revTPSS run on FeIrCo12 (R-3) (remark: doubtful: it includes the strain energy of another functional's geometry) finished: enthalpy of mixing ΔH_mix from the R-3 end members IrCo6 and FeCo6 = -3.478 meV per atom
GGA-PBEsol run on Li2CuO2 (Immm) (remark: doubtful) finished: density of states N(E) averaged over approximately E_F ± 0.4 eV = 0.442 states/eV per atom
HSE06 hybrid DFT run on ordered Sb2Se1.5Te1.25S0.25, 2D slab (remark: doubtful) finished: electron affinity χ = 3.86 eV
MACE-MPA-0 (machine-learned potential) run on rhombohedral ordered CaHf0.5Zr0.5S3 (R3), point defect P_S (site 2 of 2), on 1 of 18 sublattice sites finished: substitutional energy = 2.09 eV
GFN1-xTB (tight binding) run on monoclinic ordered Si2.5Ge0.5C2 (Cm), point defect V_Si^× (site 4 of 5), 30-atom supercell finished: density of states N(E) averaged over approximately E_F ± 0.4 eV = 0.089 states/eV per atom
PET-OMAD-S (machine-learned potential) run on (11-20) rhombohedral As1 I1 Mg2 surface (R3m), film thickness 6.6 Å finished: surface energy σ = 0.34 J m⁻²
PW91 run on (100) orthorhombic Nb1 W1 surface (Cmmm), film thickness 11.2 Å (remark: doubtful: it includes the strain energy of another functional's geometry) finished: surface energy σ = 3.29 J m⁻²
r2SCAN meta-GGA run on (110) tetragonal ordered Hf0.5Ti0.5N surface (P4/mmm), film thickness 8.8 Å finished: surface energy σ = 1.59 J m⁻²
GGA-PBE run on scandium(III) telluride, 2D slab finished: electron affinity χ = 4.72 eV
PBE+D3(BJ) run on monoclinic ordered Bi2Se1.5Te1.5 (Pm), point defect V_Se^× (site 6 of 6), vs. pure elements, 40 atoms/cell finished: formation energy E_f = 1.71 eV
r2SCAN+rVV10 run on (010) orthorhombic Mo2 Ta3 surface (Fmmm), film thickness 9.2 Å finished: density of states N(E) averaged over approximately E_F ± 0.2 eV = 0.886 states/eV per atom
DFT-LDA run on tetragonal N3 Ti2 Zr1 (I4/mmm), point defect Mo_Ti, on 1 of 10 sublattice sites finished: density of states N(E) averaged over approximately E_F ± 0.4 eV = 0.400 states/eV per atom
GGA-PBE run on tau-boride Ti3Co20B6, point defect B_Co^× (14-fold site), 29-atom supercell finished: density of states N(E) averaged over approximately E_F ± 0.4 eV = 1.033 states/eV per atom, spin polarisation in the vicinity of the Fermi level = -42.57 %, largest local magnetic moment (spin contribution) = 1.234 Bohr magnetons
vdW-DF-cx run on (110) tetragonal ordered Hf0.5Zr0.5O2 surface (I4_1/a), film thickness 7.1 Å finished: ionisation energy = 5.75 eV
PBE+D3(BJ) run on orthorhombic magnesium hydride (Imma), point defect O_i^×, 72-atom supercell finished: theoretical largest E_g near the Fermi energy = 3.233 eV, theoretical occupied-unoccupied gap = 3.233 eV
PET-OMat-S (machine-learned potential) run on rock salt scandium monoselenide (Fm-3m) finished: V/N = 20.6 A^3/atom; vs lab value: volume = 20.09 Å³/atom (diffraction)
GGA-PBEsol run on 1T-LiTiS2 (P-3m1), (10-10) surface, 8.8 Å film finished: average distance from each atom to its closest neighbor = 2.398 Å, geometric slab thickness excluding atomic radii = 7.833 Å, shortest interatomic distance = 2.279 Å
PBE+D3(BJ) run on triclinic Cl1 Re3 S4 (P-1), 2D slab, 2-layer slab finished: average distance from each atom to its closest neighbor = 2.377 Å, z_max − z_min of the atomic positions = 15.88 Å, average interlayer spacing = 7.984 Å
HSE03 run on rhombohedral ordered Ba0.5Sr0.5TiO3 (R3m), point defect V_O^× (5-fold site), 40-atom supercell (remark: doubtful: the moment doesn't fit the electron count, so bands are partly filled on this k-mesh) finished: theoretical largest E_g near the Fermi energy = 2.300 eV, theoretical occupied-unoccupied gap = 0.000 eV, total magnetization of the cell = 1 Bohr magnetons, largest local magnetic moment (spin contribution) = 0.136 Bohr magnetons; vs lab value: Ba0.5Sr0.5TiO3 (alloy, Pm-3m): optical gap = 3.2 eV (film, spin-coated at 8000 rpm on Si(100), annealed 850 C, reflectance Tauc plot)
revTPSS run on akimotoite (magnesium metasilicate) (R-3), (0001) surface plane, film thickness 4.6 Å finished: ionisation energy = 4.30 eV
WC run on WAl4 (I4/m), (110) surface, 13.9 Å film finished: density of states N(E) averaged over approximately E_F ± 0.2 eV = 0.584 states/eV per atom
GGA-PBEsol run on KZn2BO3Cl2 (R32) finished: a-axis length = 4.962 Å, lattice parameter c = 25.93 Å; vs lab value: a = 4.962, c = 26.386 Å (293 K, X-ray diffraction)
GGA-PBEsol run on TiMo2 (Fmmm), (001) surface, 19.7 Å film finished: surface energy σ = 2.87 J m⁻²
r2SCAN meta-GGA run on monoclinic Mg5 O7 Zn2 (C2/m), point defect V_O^× (next to 3 Mg and 3 Zn), vs. pure elements, 56 atoms/cell finished: formation energy E_f = 5.71 eV
GGA-PBE run on trigonal C1 Ge1 Si6 (P3m1) finished: density of states N(E) averaged over approximately E_F ± 0.2 eV = 0.098 states/eV per atom
GGA-PBE run on (010) monoclinic Ge2 N4 Si1 surface (P2_1/m), film thickness 7.6 Å finished: average distance from each atom to its closest neighbor = 1.751 Å, geometric slab thickness excluding atomic radii = 6.702 Å, shortest interatomic distance = 1.627 Å
PBE+D3(BJ) run on monoclinic Cd2 Cl6 Zn1 (C2/m), 2D slab, 2-layer slab finished: ionisation energy = 7.90 eV
r2SCAN meta-GGA run on antifluorite disodium oxide, point defect V_Na^×, 48-site supercell, μ_O at the O-rich limit finished: formation energy E_f = 0.68 eV
PET-MAD-S 1.6 (machine-learned potential) run on SnGeSi8C10 (Pm) finished: polycrystalline shear modulus in the Voigt-Reuss-Hill approximation = 159.4 GPa, polycrystalline Young's modulus (Hill) = 377.2 GPa, Γ-point frequency of the computational cell's topmost phonon branch = 916.7 cm-1, enthalpy of mixing ΔH_mix from the R3m end members SnSi4C5 and GeSi4C5 = 2.098 meV per atom
r2SCAN meta-GGA run on (110) cadmium telluride surface, film thickness 11.4 Å finished: electron affinity χ = 3.59 eV; vs lab value: CdTe (cubic, F-43m): electron affinity = 4.4 eV
GGA-PBEsol run on D03-ordered triiron aluminide, point defect Fe_Al^×, 32-site supercell, μ_Fe at the Fe-rich limit finished: formation energy E_f = 0.06 eV
GGA-PBEsol run on rhombohedral C1 Hf2 N1 (R-3m) finished: density of states N(E) averaged over approximately E_F ± 0.4 eV = 0.235 states/eV per atom